With r²SCANh, we obtain for Sr16MgGe14ReO48 in Fm-3m a calculated VBM–CBM gap of 1.22 eV.
With r²SCAN, we obtain for chalcopyrite-type zinc germanium phosphide a volume of 19.9 Å³/atom. In the lab, it shows a volume of 20.05 Å³/atom (diffraction).
With r²SCAN, we obtain for a tetragonal AgZn₂GaS₄(110) slab in I-4 a surface energy γ of 0.72 J m⁻².
With r²SCAN, we obtain for cubic Zr₄Pd₂N in Fd-3m an elongation of the equilibrium crystal shape of 1, a particle flatness (Wulff model) of 1, an area-averaged γ of the equilibrium crystal shape (ECS) of 2.04 J m⁻², a formation energy ΔEf for a 5 nm crystallite of -0.744 eV per atom and a sphericity of the Wulff shape of 0.99.